DFT results

Task: estimate the PBEsol, harmonic result for Pr₂MgNiO₆ (#148) (element: Ni).
Answer: Ni RMS thermal displacement per Cartesian direction at 298 K from PBEsol 0.051 Å

Task: estimate the r2SCAN result for Cu3TeS2 (Imm2).
Answer: bulk modulus 80 GPa

Task: estimate the r2SCAN+rVV10 result for the (11-20) surface of Cu2Be13Te14 (P3m1).
Answer: E_surf 0.57 J/m2

Task: estimate the r2SCAN+U result for mcconnellite (copper(I) chromite).
Answer: maximum local magnetic moment 2.44 μ_B, magnetization 0.00 T and energy change from FM to the most stable non-FM ordering -7 meV per magnetic atom
In experiments on it, the ordered moment is 2.8 μB (single crystal, for Cr, 5 K, neutron diffraction).

Q: What does r2SCAN give for Sr2Bi2O5 (P21/m)?
A: The formation energy from the elements is -2.13 eV/atom.

Task: estimate the r2SCAN result for MgZr₂N₃(110) surface (#139).
Answer: E_surf 1.43 J/m2

Q: What does r2SCAN give for LaAuO₂ (#13)?
A: The average O 1s screening shift is 0.96 eV.

Q: What does r2SCAN give for CuHg₂GaTe₄ (#121) (temperature: 300) (remark: without scattering by electrons)?
A: The max. principal κ_L (300 K, BTE, r2SCAN) is 1.75 W/(m K), the isotropic average of the lattice thermal conductivity tensor at 300 K without isotopic disorder (phonon Boltzmann equation, r2SCAN meta-GGA) is 1.55 W/(m K), the κ_lat along the a axis at 300 K from the phonon Boltzmann equation in r2SCAN is 1.75 W/(m K), the lattice contribution to the thermal conductivity along b at 300 K (Boltzmann transport, r2SCAN meta-GGA) is 1.75 W/(m K) and the r2SCAN BTE lattice thermal conductivity along c at 300 K is 1.12 W/(m K).

Task: estimate the r2SCAN result for W₃MoRe₂C₆(112̄2) surface (#174).
Answer: E_surf 3.76 J/m2

Q: What does r2SCAN+rVV10 give for ordered Mg₀.₂₅Zn₀.₇₅Se (#121)?
A: The formation energy from the elements is -0.97 eV/atom.

Q: What does derived from displacements and Berry phases for the dielectric response (r2SCAN+U) give for FeTi₆SbO₁₆ (#47)?
A: The lowest polar transverse optical phonon frequency ω_TO is 54 1/cm.

Q: What does r2SCAN give for Mn₄Ni₂Al₃ (#139)?
A: The mass density is 5.98 g/cm3, the energy relative to the most stable decomposition products is 29 meV per atom, the energy of cohesion is 4.02 eV/atom and the total density of states (TDOS) at E_F is 0.53 per eV per atom.

Task: estimate the r2SCAN result for YAlSe (P4/nmm).
Answer: net magnetic moment μ 0.00 μB per atom

Q: What does r2SCAN+rVV10 give for Sr₁₄Ge₁₁N₆(001) surface (#59) (different surface termination)?
A: The WF is 3.05 eV.

Task: estimate the r2SCAN result for In5Nb11O30 (R3m).
Answer: net magnetic moment μ 0.00 μB per atom

Q: What does G0W0 with spin-orbit coupling give for InNbBr₆ (#149)?
A: The calculated band-gap energy is 0.72 eV.